TiSiN2O in No. 9, (010) slab, 5.8 Å thick film
functional: PBEsol
electron affinity: 3.29 eV

PbS, sheet
functional: HSEsol
electron affinity: 2.58 eV

NiPt in P-6m2, (11-20) surface, 6.7 Å film
functional: PBEsol
net magnetic moment: 0.55 μB per atom

TlGaSeTe in No. 186, two-dimensional structure, 2 monolayers
functional: PBE+D3(BJ)
cleavage energy: 0.33 J/m²

MgCd2ZnO4 in No. 6, neutral point defect V_Cd (site 2 of 2), supercell size: 32 atoms
functional: PBEsol
net spin moment of the cell: 1.955 μB
largest spin moment on one atom: 0.234 μB

ZrTiPt2Se4Te4, sheet
functional: rSCAN
remark: doubtful: it includes the strain energy of another functional's geometry
energy of mixing from TiPtSe2Te2 and ZrPtSe2Te2 as such sheets: 3.333 meV/atom

Pt2Si3 in No. 194, (0001) slab, 18.1 Å thick film
functional: rev-vdW-DF2
density of states within about 0.2 eV of the Fermi level: 0.318 states/eV per atom

Zr2Ti3N5 in No. 12, neutral point defect V_N (next to 2 Ti and 4 Zr), supercell size: 30 atoms, reference: pure elements
functional: r2SCAN
formation energy: 3.45 eV

3R-tungsten disulfide, two-dimensional structure, 2 monolayers
functional: PBE+D3(BJ)
remark: doubtful
ionization potential: 5.19 eV
experiment: WS2 (R3m): ionisation energy = 5.74 eV (film, 1 layer)

Fe2CoPd in No. 123, (110) slab, 7.8 Å thick film
functional: LDA
work function: 4.76 eV

In4AsP3 in P-43m
functional: LDA
remark: doubtful: it includes the strain energy of another functional's geometry
energy of mixing from InP and InAs in the F-43m structure: 4.357 meV/atom

PtPdSi in No. 216, neutral point defect V_Pt, supercell size: 24 atoms, reference: pure elements
functional: PBE
formation energy: 1.98 eV